We ran RPBE on Ag₅NiSn₂ (Pmm2) (remark: doubtful: it includes the strain energy of another functional's geometry) and found that its E_form is 0.09 eV/atom.
When AgBi₂S₃Br (P2₁/m) (-1.2% uniaxial strain along [100]) is calculated with PBEsol, the distance from Bi to its farthest first-shell neighbor is 3.212 angstrom and the mean lateral strain ε_lat is 0.410 %.
When KBiO₂ (R3̄m) (on the lattice of RbBiO2) is calculated with MACE-MPA-0 (machine-learned potential), the bulk modulus is 51 GPa.
We ran PBEsol on TlPbCl₂Br (Pmma) (at 6 GPa) and found that its calculated density is 7.402 g/cm³, its nearest-neighbor distance averaged over all atoms is 2.988 angstrom, its minimum first-shell distance around Cl is 2.896 angstrom, its distance from Cl to its farthest first-shell neighbor is 3.294 angstrom and its volumetric change is -28.90 %.
As measured, Ir (Fm-3m) at ambient pressure has a volume of 14.15 Å³/atom (diffraction). When fcc Ir (Fm-3m) (at 3 GPa) is calculated with PBE, the volume per atom is 14.4 A^3/atom.
We ran MACE-MPA-0 (machine-learned potential) on BaSrRu2O6 (Pmma) (Pmma order with 33% unlike pairs) and found that its E_form is -1.88 eV/atom.
When KScHf₂O₆ (Amm2) is calculated with PBEsol, the volume per atom is 13.7 A^3/atom.
When TiTaMo₆ (P4/mmm) (at 6 GPa) is calculated with LDA, the average DOS within approximately ±0.2 eV of the Fermi level is 0.573 states/eV per atom.
When Nb3TaO8 (C222) is calculated with r2SCAN, the a-axis length is 5.692 angstrom, the unit cell dimension b is 8.832 angstrom, the lattice parameter c is 5.710 angstrom, the calculated density is 6.800 g/cm³, the nearest-neighbor distance averaged over all atoms is 1.988 angstrom and the minimum first-shell distance around O is 1.952 angstrom.
As measured, GaSe (P-6m2) has a smallest direct gap of 2.13 eV (10 K, quoted from Cingolani 1988). When GaSe (P-6m2) is calculated with LDA, the calculated direct band gap is 0.733 eV.
We ran PBE on ordered Sc₀.₅Ga₀.₅N (P4/mmm) and found that its volume per atom is 10.8 A^3/atom.
We ran vdW-DF-cx on ordered MgSi₀.₅Ge₀.₅O₃ (Cm) (remark: doubtful) and found that its directionally averaged hole effective mass (harmonic mean) is 2.401 m_e.
We ran MS2 on Cs2Sn2Cl3Br3 (Pmm2) (+1.2% biaxial strain in the (001) plane) and found that its directionally averaged hole effective mass (harmonic mean) is 0.145 m_e.
When HfMoN₂ (P4/mmm) is calculated with r2SCAN, the E_form is -1.11 eV/atom.
When InGa₂BSb₄ (P3m1) is calculated with PBE, the calculated density is 5.486 g/cm³, the nearest-neighbor distance averaged over all atoms is 2.574 angstrom, the a-axis length is 4.278 angstrom, the lattice parameter c is 14.36 angstrom and the average distance from the Sb site to its first coordination shell is 2.650 angstrom.
We ran PBEsol on a sheet of MoReS₃Se (+1% biaxial strain in its plane) and found that its average DOS within approximately ±0.2 eV of the Fermi level is 0.597 states/eV per atom, its energy difference ΔE with respect to the unstrained lattice is 2.193 meV atom⁻¹ and its mean in-plane 2D stress (positive = tensile) is 1.137 N/m.
We ran PBE+D3(BJ) on Al2GaN2As (P3m1) and found that its average DOS within approximately ±0.2 eV of the Fermi level is 0.197 states/eV per atom.
When ordered ZnS₀.₆Se₀.₄ (I4̄m2) is calculated with r2SCAN, the bulk modulus is 73 GPa.
When MnFe2CoNi8 (C2/m) (-1% uniaxial strain along [100]) is calculated with SevenNet-0 (machine-learned potential), the energy difference ΔE with respect to the unstrained lattice is 0.586 meV atom⁻¹ and the σ_uniaxial (tensile > 0) is -1.625 GPa.
We ran PBEsol on CuAlMo₂Se₈ (P2) and found that its E_form is -0.31 eV/atom.
We ran PBE on ordered Zr₀.₅Hf₀.₅O₂ (P4̄m2) (at 12 GPa) and found that its directionally averaged hole effective mass (harmonic mean) is 1.136 m_e.
We ran SCAN on Co₃NiC₂ (Pm) (-2.4% biaxial strain in the (001) plane) and found that its average DOS within approximately ±0.2 eV of the Fermi level is 0.574 states/eV per atom.
When YSc₃GaN₅ (R3m) is calculated with PBE, the volume per atom is 11.8 A^3/atom.
We ran PBEsol on ordered HfGe₀.₅Si₀.₅O₄ (I4̄) (remark: doubtful) and found that its electron band mass is 1.21 m_e.